Simulation summary

Hf4ZrC5 in R-3m; PET-OMat-S (machine-learned potential); C44 175.0 GPa; Hill-averaged Poisson ratio 0.211
Ti2TaCo9 in P4/mmm, substitutional Al on the Co site (Al_Co) (site 4 of 4), x_Al = 11.1%; WC; electronic DOS in a window of about ±0.4 eV centered on the Fermi energy 0.961 states/eV per atom
In4GaP5 in R3m; SevenNet-0+D3(BJ) (machine-learned potential); bulk modulus K 65 GPa
sulvanite-type copper niobium sulfide, substitutional Ir on the Nb site (Ir_Nb), substituted fraction x = 1/4; MACE-MPA-0 (machine-learned potential); substitution energy 3.95 eV
ScInAlN3 in P3m1; PBEsol; theoretical bandgap 1.64 eV
Bi5SbTe9 in Cm, 2D sheet, 1L; rVV10; cleavage energy 0.42 J/m2
B20 manganese silicide in P213, neutral Si antisite on the Mn site (Si_Mn), periodic cell with 32 atoms; r2SCAN; electronic DOS in a window of about ±0.4 eV centered on the Fermi energy 0.469 states/eV per atom; degree of spin polarisation around EF -31.00 %; total spin moment per cell 26.99 Bohr magnetons; maximum atom-resolved spin moment 2.230 Bohr magnetons
Sn2S3Se in Cm, 2D sheet, 1L; PET-MAD-S 1.6+D3(BJ) (machine-learned potential); cleavage energy 0.30 J/m2
C-type lutetium disilicate(110) slab, 15.8 Å thick layer; r2SCAN; ionization potential (IP) 6.98 eV
Mn2GaAlSn2 in P4mm, neutral Sn antisite on the Ga site (Sn_Ga), 24-atom supercell, referenced to the pure elements; PBEsol; defect formation enthalpy ΔHf 0.80 eV
Zn3S2Se(010) slab in Imm2, 5.8 Å thick layer; r2SCAN; mean nearest-neighbour distance 2.297 Å; film thickness (nucleus to nucleus) 4.107 Å; min. internuclear distance 2.258 Å
WC-type niobium(III) nitride in P-6m2, substitutional S on the N site (S_N), substituted fraction x = 1/18; PBE; electronic DOS in a window of about ±0.4 eV centered on the Fermi energy 0.112 states/eV per atom
SnGeSe4 in P2/m; PBE+D3(BJ); mean spacing of neighbouring layers 5.931 Å
A15 trivanadium silicide, neutral vanadium antisite on the Si site, supercell of 32 atoms, under vanadium-rich conditions; r2SCAN; defect formation enthalpy ΔHf -0.30 eV
InAlO3(001) slab in C2/m, 17.6 Å thick layer; PBE; mean nearest-neighbour distance 1.855 Å; film thickness (nucleus to nucleus) 16.51 Å; min. internuclear distance 1.758 Å
wurtzite aluminium nitride(10-10) slab, 10.8 Å thick layer; PET-OMat-S (machine-learned potential); surface energy 2.16 J/m2
TaInSe2 in P-6m2, substitutional Ga on the In site (Ga_In), x_Ga = 25%; r2SCAN+rVV10; electronic DOS in a window of about ±0.4 eV centered on the Fermi energy 0.366 states/eV per atom
MoGeSi(110) slab in I4mm, 11.4 Å thick layer; PBE; electronic DOS in a window of about ±0.2 eV centered on the Fermi energy 0.516 states/eV per atom
Cu2Ni3Sn2(001) slab in C2/m, 9.7 Å thick layer; LDA; electronic DOS in a window of about ±0.2 eV centered on the Fermi energy 0.704 states/eV per atom
dhcp aluminium(10-10) slab, 9.9 Å thick layer; PBE+D3(BJ); workfunction 4.07 eV; vs measured: Al (Fm-3m): work function 4.1 eV (metal in Al-SiO2-Si contact)
ZrSnN2Cl2 in C2/m; HSE06@PBE; theoretical bandgap 2.52 eV
GeS2 (germanium disulphide) in P42/nmc, 2D sheet, 2-layer; PBEsol+D3; theoretical minimum vertical band gap 1.462 eV
Ga2PAs(11-20) slab in R3m, 7.8 Å thick layer; LDA; theoretical minimum vertical band gap 1.480 eV; vs measured: GaP0.5As0.5 (alloy, F-43m): smallest direct gap 2.04 eV (polycrystal, 1e+17 carriers per cm³, 300 K, electroreflectance)
B2 NiMn in Pm-3m, Pt substituting for Ni, 1 in 16; PBEsol; substitution energy -0.39 eV
β-YPS in C2/m; PBEsol; min. internuclear distance 1.631 Å
In3Ga2P3As2 in Imm2, (010) surface, 4.0 Å film; PBE0; ionization potential (IP) 5.87 eV
GaAlP2(11-20) slab in R3m, 7.7 Å thick layer; PBE; ionization potential (IP) 5.51 eV
Au in Fm-3m, (111) surface, 9.4 Å film; PBE; workfunction 5.18 eV; vs measured: work function 5.5 eV ((111) face, two-photon photoemission)
alpha-SnO in P4/nmm, sheet, 5 layers; PBE+D3(BJ); cleavage energy 0.57 J/m2
SnSi3 in P-6m2; PW91 (remark: doubtful); electronic DOS in a window of about ±0.4 eV centered on the Fermi energy 0.089 states/eV per atom
Mg2AgCuSb2 in R3m, neutral Ag vacancy (V_Ag), periodic cell with 24 atoms; PBE; electronic DOS in a window of about ±0.4 eV centered on the Fermi energy 0.189 states/eV per atom
Co2Al in P-3m1, (11-20) surface, 7.9 Å film; r2SCAN; electronic DOS in a window of about ±0.2 eV centered on the Fermi energy 0.496 states/eV per atom; degree of spin polarisation around EF -23.33 %; maximum atom-resolved spin moment 2.129 Bohr magnetons